DFT results

Q: What does r2SCAN give for Pd₅AuAl₆ (space group P2/m)?
A: The DOS within ~0.4 eV of E_F is 0.275 states/eV per atom.

Task: estimate the HSE06 result for the orthorhombic magnesium tin nitride(100) surface (thickness t = 5.9 Å).
Answer: calculated electronic band gap 1.51 eV
In the lab, bulk MgSnN2 (alloy, Fm-3m) shows a band gap of 2.3 eV.

Q: What does HSE06 give for NbCo₄Al₅ (space group P4/mmm)?
A: The calculated electronic band gap is 0.00 eV.

Q: What does HISS give for Ti2CoGa3 (space group P63/mmc)?
A: The magnetic moment is 0.59 μB per atom.

Q: What does r2SCAN+SOC give for Mo substituting for Ta in Ta2RhC (space group R-3m) (1 in 14)?
A: The DOS within ~0.4 eV of E_F is 0.512 states/eV per atom.

Q: What does LDA give for the La₃Bi₂Te(010) surface (space group Immm) (thickness t = 9.8 Å) (remark: doubtful: it includes the strain energy of another functional's geometry)?
A: The surface energy σ is 0.59 J/m².

Q: What does r2SCAN give for YNb₂Ru₃ (space group P4/mmm)?
A: The atomic volume is 17.3 Å³ per atom.

Task: estimate the SevenNet-0 (machine-learned potential) result for Rb₂KV₃Cl₁₈ (space group Imm2).
Answer: atomic volume 31.7 Å³ per atom